Calculated properties

With HLE17, we obtain for ordered InSe0.75S0.25 [R3m, rhombohedral] a computed band gap of 0.98 eV. Calculations on ordered In0.5Ga0.5Te [P3m1, trigonal] (+2.4% biaxial strain in the (0001) plane) with DFT-LDA (remark: doubtful: the k-points may have missed a band edge, or a crossing of bands) yield a computed band gap of 0.38 eV. Calculations on ordered Ta0.5Nb0.5Bi [Pmm2, orthorhombic] with hybrid DFT (HSE06) yield a computed band gap of 0.00 eV. Calculations on RbNaZnSe2 [I-4m2, tetragonal] with hybrid DFT (HSE06) yield a computed band gap of 2.33 eV. Calculations on CBrN [Pmmn, orthorhombic] (at 2 GPa) with r²SCAN+D3(BJ) yield a computed band gap of 5.06 eV. Calculations on ZrIrZnIn [F-43m] (+1% uniaxial strain along [110]) with LAK (remark: doubtful: so small a gap may close between the k-points) yield a computed band gap of 0.04 eV. With hybrid DFT (HSE06), we obtain for TaNbTiN3 [Amm2] (on the lattice of TaNbVN3) a computed band gap of 0.00 eV. Calculations on Sr3PCl3 [Pm-3m, cubic] (on the lattice of Ca3PCl3) with hybrid DFT (HSE06) yield a computed band gap of 1.92 eV. Calculations on Al4N3As [Pmm2, orthorhombic] with SCAN yield a computed band gap of 0.00 eV. Calculations on zinc-blende Si0.5Ge0.5 (+1% biaxial strain in the (111) plane) with GFN1-xTB (tight binding) yield a computed band gap of 0.31 eV. As measured, Si0.5Ge0.5 (alloy, amorphous) has an optical gap of 1.45 eV (film, hydrogenated a-Si,Ge:H, about 50 at.% Ge, glow discharge, Tauc plot). With hybrid DFT (HSE06), we obtain for Ni6SiAs [P4/mmm] a computed band gap of 0.00 eV. Calculations on Zn3CoN [P4/mmm, tetragonal] (-1% uniaxial strain along [001]) with DFT-LDA yield a computed band gap of 0.00 eV. Calculations on KVCl6 [F-43m, cubic] with DFT-LDA yield a computed band gap of 0.49 eV. Calculations on ZrIrNiSi2 [I-4m2, tetragonal] with WC yield a computed band gap of 0.00 eV. With hybrid DFT (HSE06), we obtain for NbRh2Zn [Fm-3m, cubic] a computed band gap of 0.00 eV. With DFT-LDA, we obtain for ZnGe [Cmc21, orthorhombic] a computed band gap of 0.00 eV. Calculations on Cu2CdSiS2Te2 [C2, monoclinic] with hybrid DFT (HSE06) yield a computed band gap of 1.66 eV. With DFT (PBEsol), we obtain for HfCu [Cmme] a computed band gap of 0.00 eV. Calculations on Ba2SrSO6 [Fm-3m, cubic] (at 3 GPa) with sX-LDA yield a computed band gap of 5.56 eV. With DD-r²SCANH, we obtain for NaLi2F3 [I4/mmm, tetragonal] a computed band gap of 12.03 eV. Calculations on SnS [Cmc21, orthorhombic] with optB86b-vdW yield a computed band gap of 0.65 eV. Experiment gives SnS (Pnma) a band gap of 1.08 eV (300 K, optical absorption). With HISS, we obtain for ZnLaNi2As2 [P-3m1, trigonal] a computed band gap of 0.00 eV. Calculations on Sr2TiO4 [Pbam, orthorhombic] (on the lattice of Sr2HfO4) with evGW0@r²SCAN yield a computed band gap of 4.94 eV. Measurements on unstrained Sr2TiO4 (I4/mmm) find a band gap of 3.52 eV (powder, 295 K, diffuse reflectance). Calculations on AgAlS2 [R-3m] with PBE0 yield a computed band gap of 3.32 eV. Measurements on AgAlS2 (chalcopyrite, I-42d) find a band gap of 3.13 eV.